## Ir1 O4 Sc1 [P2_1/c]
r²SCAN results
volume: 11.2 Å³ per atom

## Nb2 O5 Zr1 [P-1]
r²SCAN results
volume: 12.7 Å³ per atom

## Heusler Fe2TiSn [Fm-3m]
r²SCAN results
volume: 14.4 Å³ per atom
expt.: volume 13.96 Å³/atom (diffraction)

## Bi1 Ga5 P4 [P2_1]
r2SCAN+rVV10 results
volume: 21.9 Å³ per atom

## Cu1 Ga1 O1 [P-3]
r²SCAN results
volume: 11.4 Å³ per atom

## Ba1 C1 Ni1 [P4_322]
r²SCAN results
volume: 23.4 Å³ per atom

## Cu2 Hf5 Pd6 Ti12 [I4/mmm]
GGA-PBEsol results
volume: 16.4 Å³ per atom

## Cu3 La1 O6 [P-3m1]
r²SCAN results
volume: 12.8 Å³ per atom

## Ca2CuSe3 [Cmc21]
r²SCAN results
volume: 23.9 Å³ per atom

## Rb4 S3 Se1 [Cmmm]
r2SCAN+rVV10 results
volume: 37.5 Å³ per atom

## Ga1 In1 Se2 [R3m]
r2SCAN+rVV10 results
volume: 26.8 Å³ per atom

## Al1 As2 Ti1 [P3m1]
r2SCAN+rVV10 results
volume: 19.8 Å³ per atom